Calculated properties

Compound	Space group	System	Theory	Remark	Result	lab value
monoclinic Mg1 Pb1 S1 Se1	C2/m, #12	-	SevenNet-0 (machine-learned potential)	-	lowest optical phonon at the zone centre (negative if imaginary) 44.69 cm⁻¹	-
OsRuAs4	P2/m	-	DFT (PBEsol)	doubtful	hole mass (harmonic mean over directions) 0.862 m_e	-
orthorhombic Ge1 Mg2 O4	Imma, #74	+1% axial strain in the [001] direction	r²SCAN+D3(BJ)	-	energy relative to the unstrained cell 0.620 meV/atom; uniaxial stress, positive in tension 1.950 GPa	-
orthorhombic As1 Cd1 P1 Si1	I2₁2₁2₁, #24	fixed MgSiPAs cell	TASK	-	calculated smallest direct gap 1.859 eV	-
rhombohedral V₂IrC (vanadium iridium carbide)	R3m, #160	-0.5% axial strain in the [112̄0] direction	PET-OMat-S (machine-learned potential)	-	energy relative to the unstrained cell 0.296 meV/atom; uniaxial stress, positive in tension -1.771 GPa	-
rhombohedral In1 Sb3 Se2 Te4	R3m, #160	fixed BiSb₃Se₂Te₄ cell	r²SCAN+D3(BJ)	-	mean distance to the nearest neighbour 2.963 Å; mean distance from the In site to its 6 nearest neighbours 2.929 Å	-
orthorhombic Sc₃AlN₄ (scandium aluminum nitride)	Pmmn, #59	-	hybrid DFT (HSE06)	-	calculated band gap 1.23 eV	-
orthorhombic As1 Bi1 Mg2 O6	Cmcm, #63	-	DFT (r2SCAN)	-	lattice constant a 7.894 Å; lattice constant b 12.28 Å; lattice constant c 5.399 Å; density 5.440 g/cm³; mean distance to the nearest neighbour 1.861 Å; mean distance from Bi to its 4 nearest neighbours 2.218 Å	-
trigonal MoCu₂Au₂ intermetallic	P3̄m1, #164	-	EAM (force field)	without LO-TO splitting	highest zone-center phonon 207 cm-1	-
monoclinic Sc₂InGaN₄ (scandium indium gallium nitride)	C2/m, #12	-	PBEsol on HSE06 bands + SOC	-	electron mobility at 300 K (mean over directions) 112.2 cm²/(V s); hole mobility at 300 K (mean over directions) 74.62 cm²/(V s)	-
hexagonal Ni₃Ge (nickel germanide)	P6₃/mmc, #194	+2.4% axial strain in the [11̄00] direction	DFT-LDA	-	calculated band gap 0.00 eV	-
NaZnIrH6	F-43m	-	DFT-LDA	-	calculated band gap 2.94 eV	-
cubic NbCd₃ intermetallic	Pm3̄m, #221	-	SCAN	-	density of states within about 0.2 eV of the Fermi level 0.406 states/eV per atom; mean Fermi velocity 4.968 10⁵ m/s	-
orthorhombic YRhPtPd intermetallic	Pmmm, #47	-	mBEEF	-	formation energy -0.80 eV/atom	-
monoclinic Al1 As2 In2 P1	Cm, #8	-	r²SCAN0	-	calculated band gap 2.07 eV	-
monoclinic C2 Li1 S2	C2/m, #12	-	DD-PBE0	-	calculated smallest direct gap 2.568 eV	-
SrCd4	I4/mmm	-	DFT (r2SCAN)	-	density 6.689 g/cm³; mean distance to the nearest neighbour 2.983 Å; lattice constant a 4.586 Å; lattice constant c 12.68 Å; mean distance from the Cd site to its first shell of neighbours 2.888 Å	-
BS	Fm-3m	-	mBEEF	-	calculated band gap 0.00 eV	BS (rhombohedral layered r-BS, R-3m): band gap = 3.1 eV (powder, 300 K, UV-visible absorption spectroscopy)
Hg2Cd2Se3Te	Pm	-0.75% biaxial strain in the (100) plane	DFT (r2SCAN)	without LO-TO splitting	highest zone-center phonon 186 cm-1	-
cubic Mo₆AgNi intermetallic	Pm3̄, #200	-	hybrid DFT (HSE06)	doubtful	density of states within about 0.2 eV of the Fermi level 0.561 states/eV per atom	-
black P	Cmce	-1.5% uniaxial strain along [100]	HSE06+D3(BJ)	-	volume 17.5 Å³/atom	unstrained P (Cmce): volume = 19.03 Å³/atom (293 K, diffraction)
WZ InP	-	-0.8% axial strain in the [112̄0] direction	hybrid DFT (HSE06)	-	calculated band gap 1.42 eV	InP (P63mc): band gap = 1.42 eV (nanostructure, 300 K, photoluminescence)
monoclinic C3 Cd2 N6 Zn1	C2/m, #12	-	vdW-DF-cx	doubtful: it includes the strain energy of another functional's geometry	energy of mixing from CdCN2 and ZnCN2 in the R-3m structure 7.456 meV/atom	-
trigonal KRhSe₂ (potassium rhodium selenide)	P3̄m1, #164	-	DFT-LDA	doubtful: it includes the strain energy of another functional's geometry	formation energy -0.75 eV/atom	-